Calculated properties

HSE06 hybrid DFT run on scheelite NbLaO4 finished: theoretical minimum direct energy gap = 5.853 eV [experiment: NbLaO4 (C2/c): optical gap 4.35 eV (from a fit that allows for excitons, at an unstated temperature, by diffuse reflectance, on a powder)]
DFT (PBEsol) run on SnGaZn2Zr2 in P-6m2, hexagonal finished: formation energy per atom = -0.42 eV/atom
PBE0 run on AlGaIn2O6 in P-6m2, hexagonal, +2.4% biaxial strain in the (0001) plane finished: theoretical minimum direct energy gap = 4.339 eV
HSE06 hybrid DFT run on KCsH2S2 in Pm, monoclinic, +1% biaxial strain in the (100) plane finished: theoretical minimum direct energy gap = 4.021 eV
r2SCAN meta-GGA run on In2CN2O2 in P63/mmc finished: mass per unit volume = 5.735 g/cm³, average nearest-neighbor distance = 1.732 Å, a = 3.495 Å, unit-cell edge length c = 16.52 Å, average distance from the In site to its 7 nearest neighbors = 2.298 Å
r2SCAN meta-GGA run on AgCu3Cs4 in Pmm2, orthorhombic finished: formation energy per atom = 0.28 eV/atom
PBEsol+D3 run on Al3Ga2InP6 in P-4m2, tetragonal finished: volume per atom = 21.0 Å^3/atom
AM05 run on Ga2Zn2Al2Sr in R-3m, rhombohedral, on the lattice of SrMg2Zn2Ga2 finished: theoretical band gap = 0.00 eV
r2SCAN meta-GGA run on CaSrRa2Br8 in C2/m, monoclinic finished: average distance d_avg from Sr to the 8 nearest atoms = 3.242 Å, average distance d_avg from Ca to the 8 nearest atoms = 3.172 Å
SevenNet-0 (machine-learned potential) run on TaTi4Al5 in P4/mmm finished: isotropic shear modulus μ (Hill approximation) = 27.42 GPa, Young's modulus (Voigt–Reuss–Hill average) = 76.77 GPa, C11 = 152.3 GPa, C12 = 111.5 GPa, C13 = 116.3 GPa, C33 = 158.9 GPa
HSE06 hybrid DFT run on TaC in P-62m (remark: without LO-TO splitting) finished: highest optical phonon frequency at Γ = 847 cm-1
rVV10 run on PbRb2Se2O8 in R-3m, rhombohedral finished: m_e* = 0.60 m_0
TPSS run on PbSi3CGe3 in Amm2, orthorhombic finished: D(E) averaged from about 0.2 eV below to about 0.2 eV above E_F = 0.262 states/eV per atom
PET-OMAD-S (machine-learned potential) run on Sr2PN in Cm, monoclinic finished: formation energy per atom = -0.67 eV/atom
SevenNet-0 (machine-learned potential) run on SnLaMg in P63/mmc, hexagonal finished: softest optical mode frequency at q = 0 (negative if unstable) = -68.40 cm-1
r2SCAN meta-GGA run on AgCd3Ba2 in R-3m, rhombohedral finished: D(E) averaged from about 0.2 eV below to about 0.2 eV above E_F = 0.822 states/eV per atom, polarization-averaged intraband plasma energy = 4.151 eV, basal-plane Drude plasma energy ħω_p = 4.315 eV, ω_p ∥ c = 3.802 eV, orientationally averaged ρλ figure of merit = 14.11 10⁻¹⁶ Ω m², resistivity–mean free path product in the basal plane = 12.78 10⁻¹⁶ Ω m²
HSE06 hybrid DFT run on PbRh4La4Si3 in I4mm, tetragonal finished: theoretical band gap = 0.00 eV
DFT (PBEsol) run on AgLiAu6 in Cmmm, orthorhombic, +1.5% uniaxial strain along [010], other dimensions held finished: softest optical mode frequency at q = 0 (negative if unstable) = 52.67 cm-1
HSE06 hybrid DFT run on MgSiO3 in Ibam, orthorhombic, +1.12% shear strain between [001] and [010] finished: theoretical band gap = 6.14 eV [experiment: unstrained MgSiO3 (enstatite, Pbca): band gap 8.8 eV (300 K, normal-incidence specular reflectance)]
r2SCAN meta-GGA run on Y2MgSiO6 in R-3, rhombohedral (remark: without LO-TO splitting) finished: highest optical phonon frequency at Γ = 785 cm-1
r2SCAN+D3(BJ) run on LuY2LaO6 in P3m1, trigonal (remark: without LO-TO splitting) finished: highest optical phonon frequency at Γ = 560 cm-1
DFT (PBEsol) run on Mg3CdO4 in Pmmm finished: volume per atom = 10.4 Å^3/atom
PET-MAD-S 1.6 (machine-learned potential) run on Ag2Li6B in Fm-3m, cubic finished: volume per atom = 15.9 Å^3/atom
DFT-LDA run on In2MgSiN4 in I-42m, tetragonal (remark: doubtful: it includes the strain energy of another functional's geometry) finished: formation energy per atom = -0.77 eV/atom